First-principles data

r2SCAN run on Hg3ZnSeTe3 (space group Pmm2) finished: lattice constant a = 4.492 Å, lattice constant b = 8.986 Å, lattice constant c = 6.374 Å, density = 7.286 g/cm³, mean distance to the nearest neighbour = 2.672 Å
r2SCAN run on Nb2Ni4Al3Ge3 (space group I4/mmm) finished: lattice constant a = 4.035 Å, lattice constant c = 19.77 Å, density = 7.421 g/cm³, mean distance to the nearest neighbour = 2.545 Å, shortest distance from Nb to its first shell of neighbours = 2.842 Å, longest distance from Nb to its first shell of neighbours = 2.885 Å
r2SCAN run on Mg2SSe (space group I-42d), -3% biaxial strain in the (001) plane finished: lattice constant a = 5.624 Å, lattice constant c = 12.02 Å, density = 2.788 g/cm³, mean distance to the nearest neighbour = 2.468 Å, shortest distance from Mg to its first shell of neighbours = 2.442 Å, longest distance from Mg to its first shell of neighbours = 2.545 Å
r2SCAN run on NaCuC2 (space group P4/mmm), -2% biaxial strain in the (110) plane finished: lattice constant a = 3.702 Å, lattice constant c = 4.815 Å, density = 2.783 g/cm³, mean distance to the nearest neighbour = 1.729 Å, shortest distance from C to its first shell of neighbours = 1.236 Å, longest distance from C to its first shell of neighbours = 1.236 Å [observed: unstrained NaCuC2 (P4/mmm): a = 3.766 Å (X-ray powder diffraction)]